With HSE06@PBE, we obtain for AuAlCl₄ in C2/m (at 3 GPa) a computed smallest direct gap of 3.202 eV.
With rSCAN, we obtain for Ge₃Si₃N₈ in P-6 an electron effective mass of 0.37 m_e.
With DFT (PBEsol), we obtain for Sr2TiSnO6 in I4/m (-4.5% biaxial strain in the (100) plane) a volume of 11.8 Å³/atom.
Calculations on NaCl-type SrTe (+2.4% uniaxial strain along [001]) with GW (G0W0@PBE) yield a computed smallest direct gap of 3.711 eV. In the lab, unstrained SrTe (Fm-3m) shows a smallest direct gap of 3.6 eV (optical spectroscopy).
Calculations on GeSi₂ in C2/m (-1.5% biaxial strain in the (001) plane) with GFN1-xTB (tight binding) yield a volume of 22.2 Å³/atom.
Calculations on LiLaSb₂O₇ in I-4m2 with DFT-LDA (remark: doubtful: the gap is so narrow that the bands may be inverted) yield an electron effective mass of 0.24 m_e.
With DFT (PBEsol), we obtain for ZnSiN₂ in P3m1 (remark: doubtful) a formation energy of -0.56 eV/atom.
With PET-OMat-S (machine-learned potential), we obtain for TaW2Nb in F-43m a lowest optical phonon at the zone centre (negative if imaginary) of 151.0 cm⁻¹.
Calculations on TiSi₂O₆ in C222 (+3% shear strain between [001] and [100]) with HSE06 hybrid DFT yield a computed smallest direct gap of 5.924 eV.
With MS2, we obtain for InGa₃P₄ in R3m (+3% biaxial strain in the (0001) plane, other dimensions held) an electron effective mass of 0.13 m_e.
With DFT-LDA, we obtain for VNCl in Cmmm a density of states within about 0.2 eV of the Fermi level of 0.499 states/eV per atom, a spin polarisation near the Fermi level of 52.20 % and a largest spin moment on one atom of 0.774 μB.
Calculations on HfTa2NbC4 in Cm (-2.25% biaxial strain in the (001) plane) with r2SCAN meta-GGA yield a volume of 11.1 Å³/atom.
Calculations on WMoTe₄ in P-6m2 with DFT-LDA yield an electron effective mass of 0.41 m_e.
Calculations on CdHgS₂ in P-4m2 with DFT (PBEsol) yield a bulk modulus of 61 GPa.
Calculations on ZrNb₃O₈ in Cmmm with DFT (PBE) yield a volume of 12.3 Å³/atom.
Calculations on Si₂CGe in Pmn2₁ (-0.75% biaxial strain in the (001) plane) with PET-MAD-S 1.6 (machine-learned potential) yield an energy relative to the unstrained cell of 1.115 meV/atom and a mean in-plane stress, positive in tension of -1.633 GPa.
Calculations on GeTa4C4Sn in P3m1 with MACE-MPA-0 (machine-learned potential) yield a formation energy of 0.10 eV/atom.
Calculations on W₂SSeTe₂ in P3m1 (+3% biaxial strain in the (0001) plane, other dimensions held) with rev-vdW-DF2 yield an energy relative to the unstrained cell of 23.38 meV/atom and a mean in-plane stress, positive in tension of 5.370 GPa.
With DFT-LDA, we obtain for B3 BeSe (+1% uniaxial strain along [110]) an energy relative to the unstrained cell of 0.659 meV/atom and a uniaxial stress, positive in tension of 1.400 GPa.
Calculations on NiTaO₄ in Cmmm with r2SCAN meta-GGA yield a density of states within about 0.2 eV of the Fermi level of 0.265 states/eV per atom, a spin polarisation near the Fermi level of 26.48 % and a largest spin moment on one atom of 1.054 μB.
Calculations on RbLaCuO₃ in Imm2 (at 8 GPa) with PW91 yield a volume of 14.8 Å³/atom.
Calculations on MgO in Fm-3m with DFT-LDA yield a hole mass (harmonic mean over directions) of 0.866 m_e.
With DFT (PBEsol), we obtain for V3CrO8 in Cmmm a lattice constant a of 6.369 Å, a lattice constant b of 6.394 Å, a lattice constant c of 5.632 Å, a density of 4.819 g/cm³, a mean distance to the nearest neighbour of 1.887 Å and a shortest distance from Cr to its first shell of neighbours of 1.913 Å.
Calculations on Mn₄SnN₄ in P-43m (on the lattice of Cu4SnN4) with DFT (PBE) (remark: doubtful) yield a magnetic moment of 0.84 μB/atom.
Calculations on Sc₂YN₃ in I4/mmm with SevenNet-l3i5 (machine-learned potential) yield a formation energy of -1.81 eV/atom.
With DFT (PBE), we obtain for Ga₂SiO₅ in Pnma a lattice constant a of 8.023 Å, a lattice constant b of 5.990 Å, a lattice constant c of 7.805 Å, a density of 4.383 g/cm³ and a mean distance to the nearest neighbour of 1.721 Å.
Calculations on NiCu3 in P4/mmm with DFT (PBEsol) yield a volume of 11.1 Å³/atom.
With HSE06 hybrid DFT, we obtain for HfTiSi2O8 in I-4m2 (on the lattice of HfSnSi2O8) a computed band gap of 3.96 eV.
With r2SCAN meta-GGA, we obtain for Pt₆GeSi₂ in P-62m (remark: doubtful: it includes the strain energy of another functional's geometry) a formation energy of -0.53 eV/atom.
Calculations on InBP₂ in P3m1 with MACE-MPA-0 (machine-learned potential) yield an elastic constant C44 of 21.78 GPa, a Poisson's ratio (Hill average) of 0.350, a Vickers hardness (empirical estimate) of 3.540 GPa, a longitudinal speed of sound in a polycrystal of 4.886 km/s, a transverse speed of sound in a polycrystal of 2.346 km/s and an elastic Debye temperature of 298.1 K.
Calculations on RuPdZnPb in P4mm (+0.8% biaxial strain in the (001) plane) with DFT (PBE) yield a density of states within about 0.2 eV of the Fermi level of 0.431 states/eV per atom, a mean Fermi velocity of 4.781 10⁵ m/s, an energy relative to the unstrained cell of 1.176 meV/atom and a mean in-plane stress, positive in tension of 1.325 GPa.
With DFT (PBEsol), we obtain for In₂Ga₂PBi₃ in Pmm2 a formation energy of 0.02 eV/atom.